Compound	Space group	System	Theory	Result	measured
CsO6PS	P2_1, No. 4	-	r2SCAN+rVV10	density 3.36 g cm⁻³; ΔE vs. competing phases -1 meV/atom; cohesive energy 4.70 eV/atom	-
Fe(OH)3	R3c	-	r2SCAN+U	calculated electronic band gap 3.06 eV	-
Fe6Mn2S11	C2, No. 5	-	r2SCAN meta-GGA	net spin moment 0.00 μ_B/atom	-
BK3P2	Immm, No. 71	-	r2SCAN meta-GGA	mean atomic volume 29.6 Å3/atom	BK3P2 (C2/c): volume 29.20 Å³/atom (diffraction)
TbGa2	P6/mmm	-	r2SCAN meta-GGA	density 7.93 g cm⁻³; ΔE vs. competing phases -81 meV/atom; Fermi-level density of states 0.36 per eV per atom	-
Cs3LiBS4	P-1	-	r2SCAN meta-GGA	density 3.11 g cm⁻³; cohesive energy 3.61 eV/atom	-
CoF7LiV	P-1, No. 2	-	r2SCAN+U	density 3.70 g cm⁻³; ΔE vs. competing phases 33 meV/atom	-
RbCoO2	P212121	-	r2SCAN+U	heat of formation -1.40 eV/atom	-
CaBe2N2	P-3m1	-	HSE06 hybrid DFT	calculated electronic band gap 3.09 eV	-
F4KY	P4/mmm, No. 123	-	r2SCAN+rVV10	heat of formation -4.04 eV/atom	-
S	P3_121, No. 152	spin-unpolarized	GGA-PBE	density 1.53 g cm⁻³; cohesive energy 3.02 eV/atom	S (Fddd): cohesive energy 277 kJ/mol (sublimation energy); S (rhombic α, Fddd): density 2.07 g/cm³ (293 K)
scheelite-type BiMo2NaO8	I-4, No. 82	-	r2SCANh	calculated electronic band gap 3.61 eV	-